Computed values

ZrSi4C5 (space group P3m1) by DFT (PBE) -> average electron effective mass 0.50 m0
Sr2AlNbO6 (space group P4/mmm), -3% biaxial strain in the (100) plane, other dimensions held by rSCAN -> energy relative to the unstrained structure 34.25 meV atom⁻¹, mean in-plane normal stress in the tension-positive convention -15.78 GPa
trigonal Cu₂AlGaO₄ (space group P3̄m1) by DFT (PBEsol) -> formation energy per atom -1.74 eV atom⁻¹
monoclinic Hf₂ZrS₆ (space group C2/m), -1.5% (001) biaxial strain by PBE0@PBE -> theoretical E_g (direct) 2.412 eV
YPaO4 (space group I41/amd), +4.5% biaxial strain in the (001) plane by r2SCAN+D3(BJ) -> atomic volume 13.7 Å³ per atom
rhombohedral Pb₂SeTe (space group R3̄m) by DFT (PBEsol) -> calculated density 8.413 g cm⁻³, avg. NN distance r_NN 3.096 Å, length of lattice vector a 4.426 Å, lattice parameter c 21.68 Å, average distance from the Pb site to its 6 nearest neighbors 3.131 Å
tetragonal La₂NiTi₃O₁₀ (space group I4̄m2), +1.5% (110) biaxial strain by SevenNet-0 (machine-learned potential) -> atomic volume 12.7 Å³ per atom
BaSrZrTiO6 (space group Pmmm), at 8 GPa by DFT (PBE) -> theoretical E_g (direct) 2.463 eV
InGaSe₂, nanosheet by DFT (PBE) -> length of lattice vector a 3.939 Å, avg. NN distance r_NN 2.592 Å, vertical distance between the top and bottom atoms 5.125 Å
tetragonal BaIr₂B₂ (space group I4/mmm), constrained to the BaIr₂P₂ lattice by r2SCAN meta-GGA -> theoretical bandgap energy 0.00 eV
orthorhombic dicalcium ruthenate (Ca₂RuO₄) (space group Cmce) by DFT-LDA -> density of states within about 0.4 eV of the Fermi energy 0.462 states/eV per atom, degree of spin polarisation around E_F -6.23 %, maximum spin magnetic moment on a single atom 0.653 μB [lab value: Ca2RuO4 (S-Pbca (insulating)): ordered moment = 1.3 μB (for Ru, neutron powder diffraction)]
trigonal CoAuCu (space group P3m1), at 2.5 GPa by DFT (PBE) -> atomic volume 13.8 Å³ per atom
CuSnO₂, nanosheet, -1.5% in-plane biaxial strain by DFT (PBEsol) -> energy relative to the unstrained structure 6.499 meV atom⁻¹, mean normal membrane stress (tension positive) -1.862 N/m
rhombohedral BaFe₂HfO₆ (space group R32) by PET-OMat-S (machine-learned potential) (remark: without LO-TO splitting) -> highest optical phonon frequency at Γ 687 cm^-1
TaHf2C3 (space group P-3m1) by DFT (PBEsol) (remark: without LO-TO splitting) -> highest optical phonon frequency at Γ 662 cm^-1
hexagonal TiReTe₄ (space group P6̄m2), at 1.5 GPa by r2SCAN+rVV10 -> theoretical bandgap energy 0.00 eV
orthorhombic TaNbAs₂ (space group Imm2) by PET-OMat-S (machine-learned potential) -> formation energy per atom -0.59 eV atom⁻¹
tetragonal SrAl₂SnO₆ (space group P4/mmm) by DFT (PBE) -> atomic volume 10.6 Å³ per atom
orthorhombic PbSi₂C₂Sn (space group Imm2) by DFT (PBEsol) -> formation energy per atom 0.23 eV atom⁻¹
delta-tungsten mononitride (space group P6̄m2), (0001) in-plane biaxial strain of +2%, no out-of-plane cell relaxation by DFT-LDA (remark: without LO-TO splitting) -> highest optical phonon frequency at Γ 460 cm^-1
M'-type yttrium orthotantalate by PET-OMat-S (machine-learned potential) -> atomic volume 12.6 Å³ per atom [lab value: volume = 12.21 Å³/atom (diffraction)]
rhombohedral SnSeTe (space group R3m) by rev-vdW-DF2 -> formation energy per atom -0.08 eV atom⁻¹
cubic RhCu (space group Pm3̄m), at 12 GPa by TPSS -> density of states within about 0.2 eV of the Fermi energy 1.912 states/eV per atom, mean magnitude of the group velocity on the Fermi surface 2.784 10⁵ m/s
tetragonal Pb₂HfSnO₆ (space group I4mm) by HSE06 hybrid DFT -> theoretical bandgap energy 3.51 eV
trigonal Al₃P₂As (space group P3m1) by PBEsol+D3(BJ)-ATM (remark: without LO-TO splitting) -> highest optical phonon frequency at Γ 445 cm^-1
monoclinic HfTiNb₂N₄ (space group P2/m) by PET-OMat-S (machine-learned potential) (remark: without LO-TO splitting) -> highest optical phonon frequency at Γ 563 cm^-1
orthorhombic SrNi₂PbO₆ (space group Amm2) by r2SCAN meta-GGA -> net spin moment 0.17 Bohr magnetons per atom
MgHgS2 (space group R3m), -2.4% biaxial strain in the (0001) plane by DFT (PBEsol) -> atomic volume 23.3 Å³ per atom
tetragonal Mn₂Co₃Ni₃ (space group P4̄m2) by MACE-MPA-0 (machine-learned potential) -> elastic stiffness coefficient c44 135.1 GPa, Hill-averaged Poisson ratio 0.264, longitudinal wave velocity of the polycrystalline aggregate 6.072 km s⁻¹, S-wave velocity of the polycrystalline material 3.439 km s⁻¹, Debye temperature derived from elastic moduli 505.9 K
trigonal InGaNAs (space group P3m1), uniaxial strain ∥ [11̄00]: +2.4% by PET-OMat-S (machine-learned potential) -> atomic volume 19.6 Å³ per atom
trigonal Bi₅AsSe₄Te₅ (space group P3m1) by r2SCAN+D3(BJ) -> formation energy per atom -0.26 eV atom⁻¹
monoclinic Ge₃Si₃N₈ (space group C2), -2.4% (010) biaxial strain by DFT (PBE) -> maximum first-shell bond length around germanium 1.870 Å, relative change in the (010) interplanar spacing 2.593 %